Calculated properties

La<sub>2</sub>MnCoSi<sub>6</sub> in Amm2 (-0.75% biaxial strain in the (001) plane) was studied in MACE-MPA-0 (machine-learned potential) (remark: without LO-TO splitting), where its maximum zone-center phonon frequency (no LO-TO splitting) equals 340 cm-1.
Within PET-OMAD-S (machine-learned potential), ScAlTa<sub>2</sub>O<sub>8</sub> in P2/m (remark: without LO-TO splitting) is found to have a maximum zone-center phonon frequency (no LO-TO splitting) of 817 cm-1.
Within DFT (r2SCAN), CsGeSbBr<sub>6</sub> in P312 (on the lattice of CsSnSbBr6) (remark: without LO-TO splitting) is found to have a maximum zone-center phonon frequency (no LO-TO splitting) of 176 cm-1.
Within DFT (r2SCAN), SrSn<sub>4</sub>Se<sub>5</sub> in Immm (-3% uniaxial strain along [010]) (remark: without LO-TO splitting) is found to have a maximum zone-center phonon frequency (no LO-TO splitting) of 214 cm-1.
Cd<sub>3</sub>SnSe<sub>4</sub> in I-42m (-1% uniaxial strain along [100]) was studied in DFT (PBEsol) (remark: without LO-TO splitting), where its maximum zone-center phonon frequency (no LO-TO splitting) equals 176 cm-1.
Within hybrid DFT (HSE06), PdNiO2 in R-3m (+1% biaxial strain in the (0001) plane, other dimensions held) (remark: without LO-TO splitting) is found to have a maximum zone-center phonon frequency (no LO-TO splitting) of 632 cm-1.
Within PET-MAD-S 1.6 (machine-learned potential), B<sub>2</sub>NP in I-42d (remark: without LO-TO splitting) is found to have a maximum zone-center phonon frequency (no LO-TO splitting) of 937 cm-1.
SnGe<sub>5</sub> in Imm2 was studied in DFT (PBEsol) (remark: without LO-TO splitting), where its maximum zone-center phonon frequency (no LO-TO splitting) equals 277 cm-1.
Within MACE-MPA-0 (machine-learned potential), Zr<sub>2</sub>InN in R-3m (remark: without LO-TO splitting) is found to have a maximum zone-center phonon frequency (no LO-TO splitting) of 425 cm-1.
InGa2AlO6 in R-3 (at 10 GPa) was studied in DFT (r2SCAN) (remark: without LO-TO splitting), where its maximum zone-center phonon frequency (no LO-TO splitting) equals 748 cm-1.
Al4N3P in Pm (+3% biaxial strain in the (001) plane, other dimensions held) was studied in PET-OMAD-S (machine-learned potential) (remark: without LO-TO splitting), where its maximum zone-center phonon frequency (no LO-TO splitting) equals 668 cm-1.
Ba<sub>2</sub>N<sub>2</sub>Cl in C2/c was studied in DFT (PBEsol) (remark: without LO-TO splitting), where its maximum zone-center phonon frequency (no LO-TO splitting) equals 1317 cm-1.
Within EAM (force field), NiCuAl in Imma (on the lattice of TiCuAl) (remark: without LO-TO splitting) is found to have a maximum zone-center phonon frequency (no LO-TO splitting) of 423 cm-1.
Ag5Pt in Cmmm (on the lattice of Rh5Pt) was studied in DFT (r2SCAN) (remark: without LO-TO splitting), where its maximum zone-center phonon frequency (no LO-TO splitting) equals 267 cm-1.
Se<sub>2</sub>S in C2 was studied in r2SCAN+D3(BJ) (remark: doubtful: it relaxed to a cell whose proportions differ from the given one's by over 8%; without LO-TO splitting), where its maximum zone-center phonon frequency (no LO-TO splitting) equals 335 cm-1.
Within vdW-DF3-opt2, HfTi2 in P6/mmm (remark: without LO-TO splitting) is found to have a maximum zone-center phonon frequency (no LO-TO splitting) of 183 cm-1.
Within DFT (PBEsol), K<sub>2</sub>PdO<sub>3</sub> in C2/m (remark: without LO-TO splitting) is found to have a maximum zone-center phonon frequency (no LO-TO splitting) of 510 cm-1.
Rb<sub>2</sub>Ca<sub>2</sub>SbBi in P4mm was studied in DFT (r2SCAN) (remark: without LO-TO splitting), where its maximum zone-center phonon frequency (no LO-TO splitting) equals 194 cm-1.
RbNbS<sub>2</sub> in P-6m2 was studied in MACE-MPA-0+D3(BJ) (machine-learned potential) (remark: without LO-TO splitting), where its maximum zone-center phonon frequency (no LO-TO splitting) equals 390 cm-1.
Within DFT (PBEsol), In<sub>4</sub>GaP<sub>3</sub>As<sub>2</sub> in R3m (+3% uniaxial strain along [11-20], other dimensions held) (remark: without LO-TO splitting) is found to have a maximum zone-center phonon frequency (no LO-TO splitting) of 316 cm-1.
HfPtPd2 in I4/mmm was studied in MACE-MPA-0 (machine-learned potential) (remark: without LO-TO splitting), where its maximum zone-center phonon frequency (no LO-TO splitting) equals 168 cm-1.
K<sub>2</sub>CuIrH<sub>6</sub> in P-3m1 (+1% biaxial strain in the (0001) plane) was studied in DFT (PBEsol) (remark: without LO-TO splitting), where its maximum zone-center phonon frequency (no LO-TO splitting) equals 1952 cm-1.
As measured, unstrained PbTiO3 (tetragonal perovskite, P4mm) has a highest zone-centre phonon of 626.8 cm⁻¹ (ceramic, 300 K, unpolarised Raman). PbTiO<sub>3</sub> in P2<sub>1</sub>/m (-3% biaxial strain in the (100) plane) was studied in DFT (PBEsol) (remark: without LO-TO splitting), where its maximum zone-center phonon frequency (no LO-TO splitting) equals 805 cm-1.
BaPbSe<sub>2</sub> in R-3m was studied in DFT (PBEsol) (remark: without LO-TO splitting), where its maximum zone-center phonon frequency (no LO-TO splitting) equals 141 cm-1.